{"formula": "AgMg2InSe4", "sg": "Cm, #8", "xc": "HSE06", "computed least direct gap [eV]": 1.16}
{"formula": "K2Hf2O5", "sg": "Pnna", "xc": "HSE06", "computed least direct gap [eV]": 6.15, "computed band gap with spin-orbit coupling [eV]": 6.11}
{"formula": "HgGa4As4Se", "sg": "Cm, #8", "xc": "HSE06+D3", "computed least direct gap [eV]": 1.21, "computed band gap with spin-orbit coupling [eV]": 1.10, "density [g/cm³]": 6.17, "energy above competing phases [meV/atom]": 14}
{"formula": "M-type LuTaO4", "sg": "C2/c", "xc": "HSE06", "computed least direct gap [eV]": 5.90}
{"formula": "Cu2HgGeTe3S", "sg": "Cm, #8", "xc": "HSE06", "computed least direct gap [eV]": 0.45, "computed band gap with spin-orbit coupling [eV]": 0.24}
{"formula": "YBi3Si6O18", "sg": "P3, #143", "xc": "r2SCANh", "computed least direct gap [eV]": 5.13, "computed band gap with spin-orbit coupling [eV]": 4.79, "density [g/cm³]": 5.15, "energy above competing phases [meV/atom]": 27}
{"formula": "Ca5Ga6O14", "sg": "Cmc21, #36", "xc": "HSE06", "computed least direct gap [eV]": 4.90, "computed band gap with spin-orbit coupling [eV]": 4.90, "density [g/cm³]": 4.10, "energy above competing phases [meV/atom]": -2}
{"formula": "Cu2ZnSiSeS3", "sg": "Pc, #7", "xc": "HSE06", "computed least direct gap [eV]": 2.74, "computed band gap with spin-orbit coupling [eV]": 2.73}
{"formula": "CaSnGeO5", "sg": "C2/c", "xc": "HSE06", "computed least direct gap [eV]": 4.53, "computed band gap with spin-orbit coupling [eV]": 4.52}
{"formula": "ZnGa2GeN4", "sg": "I-42m", "xc": "HSE06", "computed least direct gap [eV]": 3.00, "computed band gap with spin-orbit coupling [eV]": 3.00, "measured": "ZnGa2GeN4 (alloy, P63mc): band gap = 3.02 eV"}
{"formula": "Cu3TeS3Cl", "sg": "R3m", "xc": "HSE06", "computed least direct gap [eV]": 1.94, "computed band gap with spin-orbit coupling [eV]": 1.72}
{"formula": "PtPS", "sg": "Pbcn, #60", "xc": "HSE06+D3", "computed least direct gap [eV]": 2.57, "computed band gap with spin-orbit coupling [eV]": 2.30, "density [g/cm³]": 8.12}
{"formula": "Cu2CdGeTe2Se2", "sg": "C2, #5", "xc": "HSE06", "computed least direct gap [eV]": 0.81, "computed band gap with spin-orbit coupling [eV]": 0.67, "density [g/cm³]": 5.78, "energy above competing phases [meV/atom]": 11}
{"formula": "MgAl2GeN4", "sg": "Pmn21, #31", "xc": "HSE06", "computed least direct gap [eV]": 4.85}
{"formula": "samarium scandium oxide", "sg": "Pnma, #62", "xc": "HSE06", "remark": "4f levels left out", "computed least direct gap [eV]": 6.23, "computed band gap with spin-orbit coupling [eV]": 6.22, "measured": "SmScO3 (Pnma): optical gap = 5.55 eV (from extrapolating the direct absorption edge, at an unstated temperature, by spectroscopic ellipsometry, on a film), band gap = 5.55 eV (film, ellipsometry)"}
{"formula": "IrGa3", "sg": "P42/n, #86", "xc": "r2SCANh", "computed least direct gap [eV]": 0.80, "density [g/cm³]": 9.80, "energy above competing phases [meV/atom]": 12}
{"formula": "Sr3AlAs3", "sg": "Cmce, #64", "xc": "HSE06", "computed least direct gap [eV]": 1.58}
{"formula": "LiBiO3", "sg": "Pccn", "xc": "HSE06", "computed least direct gap [eV]": 1.70, "computed band gap with spin-orbit coupling [eV]": 1.74, "density [g/cm³]": 7.53, "energy above competing phases [meV/atom]": 21, "measured": "optical gap = 1.8 eV (diffuse reflectance), optical gap = 1.63 eV (diffuse reflectance)"}
{"formula": "1T-hafnium(IV) sulfide", "xc": "HSE06", "computed least direct gap [eV]": 2.78, "computed band gap with spin-orbit coupling [eV]": 1.85, "measured": "band gap = 1.9 eV"}
{"formula": "Gd5Si2BO13", "sg": "Pm, #6", "xc": "HSE06", "computed least direct gap [eV]": 6.19, "computed band gap with spin-orbit coupling [eV]": 6.02}
{"formula": "Al2CTe", "sg": "I-42d, #122", "xc": "HSE06", "computed least direct gap [eV]": 1.37, "computed band gap with spin-orbit coupling [eV]": 1.24, "density [g/cm³]": 4.34, "energy above competing phases [meV/atom]": 99}
{"formula": "Zn4TeSe3", "sg": "P-43m", "xc": "HSE06", "computed least direct gap [eV]": 2.13}
{"formula": "K2Ca2Si2O7", "sg": "P-31m, #162", "xc": "HSE06", "computed least direct gap [eV]": 6.89}
{"formula": "CdZnGe2As4", "sg": "I-4, #82", "xc": "HSE06", "computed least direct gap [eV]": 0.68, "computed band gap with spin-orbit coupling [eV]": 0.60, "density [g/cm³]": 5.38, "energy above competing phases [meV/atom]": 9}
{"formula": "NaAsS2", "sg": "R-3, #148", "xc": "HSE06", "computed least direct gap [eV]": 3.27, "computed band gap with spin-orbit coupling [eV]": 3.21, "measured": "NaAsS2 (P21/c): band gap = 2.23 eV"}
{"formula": "ordered Mg0.75Cd0.25O", "sg": "Pmn21, #31", "xc": "HSE06", "computed least direct gap [eV]": 3.86, "computed band gap with spin-orbit coupling [eV]": 3.74, "density [g/cm³]": 4.04, "energy above competing phases [meV/atom]": 76}
{"formula": "Ho2TeSe2", "sg": "Immm, #71", "xc": "HSE06", "remark": "4f levels left out", "computed least direct gap [eV]": 2.55, "computed band gap with spin-orbit coupling [eV]": 1.84}
{"formula": "ScInS3", "sg": "Fddd, #70", "xc": "HSE06", "computed least direct gap [eV]": 2.16}
{"formula": "La3IrO7", "sg": "Cmcm", "xc": "HSE06", "computed least direct gap [eV]": 1.38}
{"formula": "TlAlSiO4", "sg": "P21/c, #14", "xc": "HSE06", "computed least direct gap [eV]": 4.87}
{"formula": "CuSbS", "sg": "Pnma, #62", "xc": "HSE06", "computed least direct gap [eV]": 0.64}
{"formula": "LiMg2AlSe4", "sg": "I-42m", "xc": "HSE06", "computed least direct gap [eV]": 3.83, "density [g/cm³]": 3.32, "energy above competing phases [meV/atom]": 5}